r2SCAN+rVV10 run on Sr5B2C4 (P4/m) finished: incompressibility = 51 GPa
r2SCAN run on YBO3 (Pnma) finished: incompressibility = 61 GPa; vs observed: YBO3 (monoclinic pseudo-vaterite, C2/c): bulk modulus 164 GPa (high-pressure powder XRD)
r2SCAN run on Ga5Fe12V6Ge (Cmmm) finished: incompressibility = 156 GPa
r2SCAN run on Ca3SeF4 (R-3m) finished: incompressibility = 73 GPa
r2SCAN run on MgSc2S4 (C2/m) finished: incompressibility = 67 GPa
r2SCAN run on YNiSb (F-43m) finished: incompressibility = 98 GPa
r2SCAN run on HgBrF2 (P2_1/c) finished: incompressibility = 10 GPa
r2SCAN run on AlB3C3 (R-3c) finished: incompressibility = 190 GPa
r2SCAN run on Mo2Ti6Ge (R-3) finished: incompressibility = 137 GPa
r2SCAN run on Co6Ga (R-3) finished: incompressibility = 191 GPa
r2SCAN+rVV10 run on LiBiO4H2 (P2_1/c) finished: incompressibility = 85 GPa
r2SCAN+rVV10 run on CuPt-ordered InSb0.5As0.5 finished: incompressibility = 52 GPa
PBEsol run on Ga2TiMgLi4 (P-4m2) finished: incompressibility = 46 GPa
r2SCAN run on Al8Pd2NiCoFe4 (I4/mmm) finished: incompressibility = 150 GPa
r2SCAN run on Al2CuCo3Ti2 (Pn-3m) finished: incompressibility = 158 GPa
r2SCAN run on SnFe2CdAg4O8 (C2/m) finished: incompressibility = 130 GPa
r2SCAN run on Ba2NaBrO6 (Fm-3m) finished: incompressibility = 91 GPa
r2SCAN run on Ga2CuMn4Hf2C3 (Cmcm) finished: incompressibility = 121 GPa
r2SCAN run on Co2MnZr3O (Fd-3m) finished: incompressibility = 161 GPa
r2SCAN run on Al4IrRe (F222) finished: incompressibility = 196 GPa
r2SCAN+rVV10 run on InZn2AgSe4 (I-4) finished: incompressibility = 61 GPa
r2SCAN run on clinoenstatite (MgSiO3) (P2_1/c) finished: incompressibility = 116 GPa; vs observed: bulk modulus 111.1 GPa (single crystal, single-crystal X-ray diffraction under pressure)
r2SCAN+U run on Cr2O3H3Cl3 (Cm) finished: incompressibility = 30 GPa
r2SCAN run on NiMnAs (P6_3mc) finished: incompressibility = 120 GPa
r2SCAN run on Ba2AuAs (Fm-3m) finished: incompressibility = 39 GPa
r2SCAN+U run on TiAlSc16Fe3Cu15O38N (Cm) finished: incompressibility = 158 GPa
r2SCAN run on Fe17ZnMg6O31N (P1) finished: incompressibility = 185 GPa
r2SCAN+D4 run on CrCuF8 (I4/m) finished: incompressibility = 19 GPa
r2SCAN run on ZrO2 (C2/m) finished: incompressibility = 69 GPa; vs observed: ZrO2 (P21/c): bulk modulus 159 GPa (powder, 298 K, synchrotron X-ray diffraction under hydrostatic pressure)
r2SCAN+rVV10 run on InGeTe3 (P-31m) finished: incompressibility = 27 GPa
r2SCAN+U run on MnLi12O7 (R-3m) finished: incompressibility = 95 GPa
r2SCAN+U run on Ni3Zn4Cd2Mg12O21 (Cm) finished: incompressibility = 174 GPa